We ran GGA-PBEsol on NbCo₄Pt (F-43m) and found that its volume is 12 Å³ per atom.

When K2SrPbSn2O7 (P3) is calculated with GGA-PBEsol, the volume is 20 Å³ per atom.

We ran mBEEF on CsNa₂SbSe₄ (I-42m) (uniaxial strain ε = -0.8% along [100]) and found that its volume is 35 Å³ per atom.

When CaLuSi₂ (Amm2) is calculated with r2SCAN meta-GGA, the volume is 21 Å³ per atom.

We ran PET-OMat-S (machine-learned potential) on Zr₂W₃TiC₆ (P4mm) ((100)-plane biaxial strain: +1%) and found that its volume is 11 Å³ per atom.

We ran r2SCAN meta-GGA on ordered Ti₂Sn₀.₅Si₀.₅C (P-6m2) (uniaxial strain ε = +1% along [11-20]) and found that its volume is 14 Å³ per atom.

We ran GGA-PBEsol on AuZn₈ (I4/mmm) and found that its volume is 14 Å³ per atom.

When pyrochlore-type lanthanum zirconate ((001)-plane biaxial strain: -1%) is calculated with r2SCAN meta-GGA, the volume is 14 Å³ per atom. In experiments on unstrained La2Zr2O7 (Fd-3m), the volume is 14.35 Å³/atom (diffraction).

When ordered Sc₀.₂₅In₀.₂₅Al₀.₅N (P3m1) is calculated with PET-OMat-S (machine-learned potential), the volume is 13 Å³ per atom.

We ran PET-OMat-S (machine-learned potential) on YSc₃Ru₆Ni₂ (R3m) and found that its volume is 16 Å³ per atom.

We ran HSE06 hybrid DFT on Na₄TeO₅ (I4) ((110)-plane biaxial strain: +1%) and found that its volume is 13 Å³ per atom. In experiments on unstrained Na4TeO5 (P-1), the volume is 11.88 Å³/atom (diffraction).

We ran r2SCAN meta-GGA on Al₇Sb₅As₂ (R3m) and found that its volume is 28 Å³ per atom.

We ran PET-MAD-S 1.6+D3(BJ) (machine-learned potential) on ordered Al₀.₂₅In₀.₇₅Se (Cm) (P1-type order, 0% pairs of dissimilar atoms) and found that its volume is 28 Å³ per atom.

We ran GGA-PBEsol on bismuth tantalate (BiTaO₄) (I4₁/amd) and found that its volume is 16 Å³ per atom. When BiTaO4 (Pnna) is measured, the volume is 13.72 Å³/atom (diffraction).

When MnIr2Al4 (R-3m) is calculated with r2SCAN+rVV10, the volume is 15 Å³ per atom.

We ran r2SCAN+D3(BJ)-ATM on C₅H₄N₂O₃S₂ (P-1) (at 1.5 GPa) and found that its volume is 10 Å³ per atom. When C5H4N2O3S2 (P-1) at ambient pressure is measured, the volume is 11.38 Å³/atom (293 K, diffraction).